## InMn2AgTe4 in I-42m, biaxial ε∥ = +0.75%, (001) plane
r2SCAN results
largest single-site spin moment (m_max): 4.460 μ_B
strain energy: 0.428 meV atom⁻¹
average in-plane stress (tensile positive): 0.281 GPa

## MnBa2TeO6 in Fm-3m
LDA+U results
remark: not the ground state
largest single-site spin moment (m_max): 4.474 μ_B
expt.: ordered moment 4.34 μB (for Mn, 2.1 K, neutron powder diffraction)

## MoN2F4 in P-1, +1.6% [100] uniaxial strain, lateral dimensions fixed
rMS-RPBEl results
largest single-site spin moment (m_max): 1.745 μ_B

## NbCrSr2O6 in C2/m, under an applied pressure of 6 GPa
HSE06 results
remark: not the ground state
largest single-site spin moment (m_max): 2.525 μ_B

## CuCs3F6 in P-1, under an applied pressure of 2 GPa
HISS results
largest single-site spin moment (m_max): 1.355 μ_B

## Ba2OsBiO6 in R-3, +0.75% uniaxial strain along [1-100]
PBEsol results
remark: not the ground state
largest single-site spin moment (m_max): 1.501 μ_B
strain energy: -0.090 meV atom⁻¹
uniaxial stress (+ tensile, − compressive): 0.447 GPa

## VTe2 in P-6m2
r2SCAN results
largest single-site spin moment (m_max): 1.182 μ_B

## AgTbTe2 in P-421m, under an applied pressure of 1.5 GPa
HSE06 results
largest single-site spin moment (m_max): 6.027 μ_B